BaZnBO3F (P-6)
functional: HSE06
computed E_gap: 5.48 eV
expt.: optical gap = 5.56 eV (UV cut-off)

Si5C (Imm2)
functional: HSE06
remark: doubtful
computed E_gap: 0.21 eV

rhodium cadmium antimonide Rh3Cd2Sb (P-3m1), at the lattice parameters of Rh3Zn2Sb
functional: HSE06
computed E_gap: 0.00 eV

scheelite-type barium tungstate, (001) in-plane biaxial strain of +1%
functional: DD-r²SCANH
computed E_gap: 7.92 eV

gallium bismuth telluride GaBiTe2 (C2/m)
functional: HSE06
computed E_gap: 0.47 eV

CdInAsS (R3m)
functional: r²SCAN0
computed E_gap: 1.87 eV

intermetallic TiZn3 (P6_3/mmc), at the lattice parameters of ZrZn3
functional: HSE06
computed E_gap: 0.00 eV

intermetallic BaSrLaCa3 (I4/mmm)
functional: r²SCAN+SOC
computed E_gap: 0.00 eV